First-principles data

Within GFN1-xTB (tight binding), wurtzite BP (+1.5% strain applied along the [11-20] axis) is found to have a strain energy of 2.783 meV atom⁻¹ and a tension-positive uniaxial stress of 4.926 GPa. AlCoCu (space group Pmmm) was studied in PET-OMat-S (machine-learned potential) (remark: without LO-TO splitting), where its ω_max(Γ) equals 415 1/cm. Bi2PbMg (space group P4/mmm) (biaxially strained by -2.4% in the (001) plane) was studied in PET-OMAD-S (machine-learned potential), where its strain energy equals 3.469 meV atom⁻¹ and its mean in-plane stress σ_∥ (positive = tensile) equals -0.741 GPa. Nb2O5 (space group Pmmn) (biaxially strained by +2.4% in the (001) plane) was studied in GGA-PBE (remark: doubtful), where its strain energy equals 19.51 meV atom⁻¹. AlInPAs (space group P3m1) (+3% strain applied along the [11-20] axis) was studied in PET-MAD-S 1.6 (machine-learned potential) (remark: without LO-TO splitting), where its ω_max(Γ) equals 372 1/cm. Within PET-OMat-S (machine-learned potential), WMoSi4 (space group P2) (+3% biaxial strain in the (001) plane) is found to have a strain energy of 23.16 meV atom⁻¹ and a mean in-plane stress σ_∥ (positive = tensile) of 8.463 GPa. Within SevenNet-0 (machine-learned potential), Ti4CN2 (space group I4/mmm) is found to have a formation energy per atom of -1.43 eV atom⁻¹. Within GGA-PBEsol, VWO4 (space group Cmmm) (remark: not the ground state) is found to have a V/N of 10.4 A^3/atom. Cu2SSe (space group P3m1) was studied in WC, where its average DOS within approximately ±0.2 eV of the Fermi level equals 0.747 states/eV per atom. Within PET-OMat-S (machine-learned potential), PdHgPb4 (space group I422) (+2% uniaxial strain along [001], other dimensions held) is found to have a strain energy of 3.053 meV atom⁻¹ and a tension-positive uniaxial stress of 1.742 GPa. Co4Ru5V (space group P4/mmm) (lattice fixed to that of VFe5Co4) was studied in GGA-PBEsol, where its magnetic moment equals 0.60 μ_B/atom. SnSi3O8 (space group Immm) was studied in GGA-PBEsol, where its static dielectric constant ε_0 equals 26.6. Within HSEsol, Zr3SiO8 (space group P4/mmm) (lattice fixed to that of Zr3TiO8) is found to have a calculated band-gap energy of 1.62 eV. Within GGA-PBE, Sb2AlP2As (space group P3m1) (lattice fixed to that of In2AlP2As) is found to have an average DOS within approximately ±0.2 eV of the Fermi level of 0.561 states/eV per atom. NbTaLi2O6 (space group C2) (+2% strain along [010], no Poisson relaxation) was studied in GGA-PBE, where its m_e* equals 2.27 m_0. BiCuTi (space group P6_3/mmc) was studied in r²SCAN, where its average DOS within approximately ±0.2 eV of the Fermi level equals 0.567 states/eV per atom, its spin polarization near E_F equals 43.46 % and its maximum atom-resolved spin moment equals 0.977 Bohr magnetons. Within PBE+D3(BJ), SnZnN2 (space group P-6m2) is found to have a calculated band-gap energy of 0.00 eV. Within GGA-PBEsol, SnTiSr2O6 (space group Fm-3m) (remark: doubtful) is found to have a m_e* of 2.95 m_0. Ta3Nb (space group P2/m) was studied in PET-OMAD-S (machine-learned potential), where its VRH shear modulus G equals 23.62 GPa, its polycrystalline Young's modulus (Hill) equals 67.71 GPa, its Hill-averaged Poisson ratio equals 0.433, its polycrystalline longitudinal sound velocity equals 3.657 km/s, its transverse sound velocity v_t of the polycrystalline aggregate equals 1.257 km/s and its Θ_D (elastic) equals 163.4 K. In experiments on Nb0.25Ta0.75 (alloy, Im-3m), the Debye temperature is 260 K. ZnCu6 (space group R-3m) (biaxially strained by +3% in the (0001) plane) was studied in GGA-PBE, where its average DOS within approximately ±0.2 eV of the Fermi level equals 0.293 states/eV per atom. Sn2CuIn (space group Pmma) (lattice fixed to that of AuCuSn2) was studied in LAK, where its average DOS within approximately ±0.2 eV of the Fermi level equals 0.371 states/eV per atom. wurtzite GaN (space group P63mc) (+2.4% biaxial strain in the (11-20) plane) was studied in HSE06@PBE, where its calculated minimum vertical band gap equals 2.734 eV. As measured, unstrained GaN (P63mc) has a band gap of 3.39 eV (bulk). Within revPBE, Zr2Ti3N5 (space group R-3m) is found to have a calculated band-gap energy of 0.00 eV. Within r²SCAN, TiZrPb2O6 (space group I4/m) is found to have a hole conductivity effective mass (directional harmonic mean) of 0.677 m_0. BiAuAgK4Sb (space group Cm) was studied in GGA-PBEsol, where its average distance from the Bi site to its 2 nearest neighbors equals 2.746 angstrom. SnAl7 (space group P4/mmm) (on the lattice of GaAl7) was studied in WC, where its average DOS within approximately ±0.2 eV of the Fermi level equals 0.390 states/eV per atom. Within GGA-PBEsol, zinc-blende InSb is found to have a V/N of 34.5 A^3/atom. In experiments on it, the volume is 33.85 Å³/atom (diffraction). Within GFN1-xTB (tight binding), Pb5Se3Te2 (space group C2/m) ((0001) in-plane biaxial strain of -2.4%, no out-of-plane cell relaxation) is found to have a strain energy of 21.28 meV atom⁻¹ and a mean in-plane stress σ_∥ (positive = tensile) of -5.347 GPa. GaB5N3P3 (space group P3m1) (at 1.5 GPa) was studied in rev-vdW-DF2, where its V/N equals 9.7 A^3/atom. Al2SrSi2 (space group P-3m1) was studied in DFT-LDA, where its average DOS within approximately ±0.2 eV of the Fermi level equals 0.147 states/eV per atom. Within EAM (force field), CoCu2Al (space group Immm) is found to have a V/N of 12.8 A^3/atom. Within r²SCANh, HgCd4Te5 (space group R3m) is found to have a calculated band-gap energy of 1.10 eV. As measured, HgCd4Te5 (alloy, F-43m) has a band gap of 1.05 eV (300 K, optical transmission).